Formula, Symmetry, measured, Functional, Result
Ag₄YLa, "Cmmm, No. 65", -, DFT-r2SCAN, width of the hyperbolic region 0.00 eV; mean imaginary part of the interband dielectric function from 800 to 2500 nm 21
SnPd₆La, "P4/mmm, No. 123", -, DFT-r2SCAN, Fermi-level density of states g(EF) in the presence of SOC 0.24 per eV per atom
HfLa₃, "I4/mmm, No. 139", -, DFT-r2SCAN, ε2 at 0.5 eV excluding the intraband (Drude) term 127; ε2 at 0.75 eV excluding the intraband (Drude) term 93; ε2 at 1 eV excluding the intraband (Drude) term 65; ε2 at 1.25 eV excluding the intraband (Drude) term 45; ε2 at 1.5 eV excluding the intraband (Drude) term 34; ε2 at 2 eV excluding the intraband (Drude) term 25
SrMnP₂O₈, "P1̄, No. 2", -, r2SCAN+U, magnetic moment 0.25 μB per atom
Ru₂FeNb₃, "Cmmm, No. 65", -, DFT-r2SCAN, ρ × λ (worst axis) 22.9 ×10⁻¹⁶ Ω m²
2H delafossite AlAgO₂, -, -, DFT-r2SCAN, Ag 4d orbital occupancy per atom 9.7; occupied Ag 4d band center relative to the valence band maximum -3.35 eV; Al 3p orbital occupancy per atom 0.7; occupied Al 3p band center relative to the valence band maximum -4.69 eV; O 2p orbital occupancy per atom 5.1; occupied O 2p band center relative to the valence band maximum -3.71 eV
Sr2Si, P63/mmc, -, DFT-r2SCAN, ε2 at 3 eV excluding the intraband (Drude) term 7.5; ε2 at 5 eV excluding the intraband (Drude) term 7.2
ZnCuNi₄, "Cmmm, No. 65", -, DFT-r2SCAN, magnetic moment 0.00 μB per atom
RhNi₉Cr₂, "P4/mmm, No. 123", -, DFT-r2SCAN, nearest-neighbour Cr–Ni distance 2.49 angstrom; distance between nearest nickel atoms 2.51 angstrom; nearest-neighbour Ni–Rh distance 2.51 angstrom
Cu₂Pd₇Fe₂, "C2/m, No. 12", -, DFT-r2SCAN, E_f -0.07 eV per atom
VSc₂C₃, "Pbam, No. 55", -, DFT-r2SCAN, g(EF) 0.40 per eV per atom
Ir₅La₂P₃, "Ibam, No. 72", -, DFT-r2SCAN, N_5d(EF) of La in states/(eV·La atom) 0.56; N_4f(EF) of La in states/(eV·La atom) 0.091; N_5d(EF) of Ir in states/(eV·Ir atom) 0.51; N_3p(EF) of P in states/(eV·P atom) 0.34
LaSc5Sb6, C2/m, -, r2SCAN+rVV10, unscreened free-carrier plasma energy ħω_p 2.43 eV; lowest-energy plasmon 15.08 eV; αs (opaque sample) 56 %; luminous transmittance of a 10 nm thick film 29 %; width of the hyperbolic region 0.00 eV; mean imaginary part of the interband dielectric function from 800 to 2500 nm 12
Th₂Cu₃K₃S₇, "Cmcm, No. 63", "optical gap = 2.49 eV (at an unstated temperature, by optical spectroscopy)", DFT-HSE06, computed Eg (direct) 2.32 eV; computed band gap with SOC 2.32 eV; computed lowest direct bandgap including spin-orbit interaction 2.32 eV
VPbRbS₄, "P2₁/m, No. 11", -, r2SCAN+rVV10, energy separation between the two highest valence bands 0.00 eV
KGaF4, Pnma, -, r2SCAN shifted to the HSE06 gap, static index of refraction (electronic only) 1.41; electronic part of the relative permittivity (εel) 1.99; real refractive index (589 nm) 1.42; static electronic birefringence 0.008; birefringence at 589 nm 0.009; V-number 100